Computed values

[r2SCAN+rVV10] MoTaS3Se (P3m1), neutral Vac_Mo (next to 3 S and 3 Se), 36-atom cell: density of states within about 0.4 eV of the Fermi energy = 0.496 states/eV per atom
[PET-MAD-S 1.6+D3(BJ) (machine-learned potential)] Cd2MgSTe2 (P3m1): arithmetic mean of the Voigt and Reuss shear moduli = 14.37 GPa, VRH Young's modulus = 38.86 GPa, elastic stiffness constant C11 = 66.89 GPa, elastic stiffness constant C12 = 32.68 GPa, elastic stiffness constant C13 = 30.34 GPa, elastic stiffness constant C33 = 74.60 GPa
[r2SCAN] Ta6Nb2CN3 (P2/m): lattice parameter a = 5.374 Å, b-axis lattice constant = 3.106 Å, lattice parameter c = 9.742 Å
[PET-MAD-S 1.6 (machine-learned potential)] Pd8AgTe2 (C2/m): formation energy per atom = -0.20 eV atom⁻¹
[PBEsol] Pb2CdSnTe4 (P4mm), (110) surface, 9.5 Å film: surface energy σ = 0.24 J/m^2
[HSE06] magnesium scandium zirconium carbide MgScZr2C (P4/mmm), N_C, 1 in 6: energy of substitution = -2.01 eV
[PBEsol] PdCu2Sn2 intermetallic (P-6m2), (11-20) surface plane, 6.6 Å film: work function φ = 4.64 eV
[PET-OMAD-S (machine-learned potential)] palladium telluride Pd3Te4 (R-3m): elastic stiffness constant C44 = 11.17 GPa, isotropic Poisson ratio (VRH) = 0.396, polycrystalline P-wave velocity = 3.187 km/s, transverse wave speed cT in a polycrystalline solid = 1.320 km/s, Debye temperature (elastic) = 156.8 K
[r2SCAN] La4PdNi intermetallic (P4/mcc), (101) surface plane, 9.5 Å film (remark: doubtful: it includes the strain energy of another functional's geometry): surface energy σ = 0.78 J/m^2
[MS-PBEl] gold tin antimonide AuSn4Sb (C2/c) (remark: doubtful: it includes the strain energy of another functional's geometry): formation energy per atom = -0.04 eV atom⁻¹
[HSE06] Ca3Zn4 intermetallic (Immm), (010) surface plane, 4.4 Å film (remark: doubtful: it includes the strain energy of another functional's geometry): surface energy σ = 0.71 J/m^2
[PBEsol] cobalt silicide Co5Si (P4/mmm), (110) surface plane, 7.3 Å film: net spin moment = 1.11 μB per atom
[PBEsol] Sc3CoIn intermetallic (P63/mmc), Fe_Co, 1 in 6: density of states within about 0.4 eV of the Fermi energy = 0.873 states/eV per atom
[HSE06] nickel tin antimonide Ni2SnSb, thin (010)-oriented layer, about 10 Å thick (on the ordered crystal's own axes), with In for the outermost Sn: density of states within about 0.2 eV of the Fermi energy = 0.352 states/eV per atom
[GAM] gold copper silicide AuCuSi (F-43m), Co_Cu, 1 in 8: density of states within about 0.4 eV of the Fermi energy = 0.405 states/eV per atom
[PET-OMAD-S (machine-learned potential)] barium bismuth selenide Ba4BiSe2 (I41/amd), S_Se, 1 in 8: energy of substitution = -0.11 eV
[PBEsol] hafnium molybdenum germanide Hf4MoGe3 (C2/c), Zn_Ge (next to 2 Ge and 8 Hf), 1 in 12: energy of substitution = 1.08 eV
[r2SCAN] Fr5Br4I(100) surface (Immm), 10.5 Å film: surface energy σ = 0.17 J/m^2
[PBEsol+DMFT] strontium nickel fluoride SrNiF4 (Cmc21), (010) surface plane, 7.2 Å film (remark: not the ground state): largest local d moment surviving at long times in the paramagnet = 1.930 μ_B, largest instantaneous d-electron local moment = 1.948 μ_B
[PBEsol] In5P4As(100) surface (I-4), 14.0 Å film: surface energy σ = 0.87 J/m^2
[HSE06] KCs3H4S2Se2 (P1) (remark: doubtful: it includes the strain energy of another functional's geometry): ΔH_mix relative to Cs2H2SSe (P-1) and K2H2SSe (P-1) = 9.972 meV/atom
[MS1] gallium sulfide GaS (C2/m), nanosheet, 2 layers: calculated Eg = 2.61 eV; vs observed: GaS (2H hexagonal, P63/mmc): band gap = 2.7 eV (few layers, 5 layers, spectroscopic imaging ellipsometry)
[r2SCAN] RuFe3Ca2Si2P2 (C2): formation energy per atom = -0.61 eV atom⁻¹
[HSE06] M-type LuTaO4 (C2/c): calculated max. energy gap near EF = 5.666 eV, calculated energy of the lowest unoccupied state relative to the highest occupied state = 5.666 eV
[HSE06] WMoIrAg intermetallic (Pmm2), neutral Vac_Ag (next to 4 Ag, 2 Mo and 6 W), 32-atom cell, from the pure elements (remark: doubtful: it includes the strain energy of another functional's geometry): ΔEf = 1.71 eV
[r2SCAN+SOC] Mg2LaZn2 intermetallic (I4/mmm), (100) surface plane, 6.5 Å film: surface energy σ = 1.00 J/m^2
[HISS] titanium niobium tungsten nitride TiNbW2N4 (Amm2), F_N (next to 2 Nb, 1 Ti and 3 W), 1 in 12: density of states within about 0.4 eV of the Fermi energy = 0.177 states/eV per atom
[HSE06] vanadium silicide V5Si (Cmmm), (100) surface plane, 4.1 Å film: density of states within about 0.2 eV of the Fermi energy = 0.794 states/eV per atom
[r2SCAN] ZnAl3 (C2/m), (010) surface, 4.2 Å film: work function φ = 4.35 eV
[HSE06] barium beryllium nitride BaBe2N2 (I4/mcm): volume per atom = 13.3 Å³ per atom
[r2SCAN] YAlSn2 intermetallic (P4/mmm), neutral Al_Sn, 32-atom cell, from the pure elements: ΔEf = 0.06 eV
[r2SCAN+SOC] WPd4 intermetallic (R-3m), Pt_Pd (next to 12 Pd), 1 in 28: density of states within about 0.4 eV of the Fermi energy = 1.031 states/eV per atom